How well do first-principles methods describe C4H6ClN3O4 (P21/c)?

Volume
- calculated, r²SCAN+rVV10: 9.63 Å³/atom
- experiment: 10.40 Å³/atom (298 K, diffraction)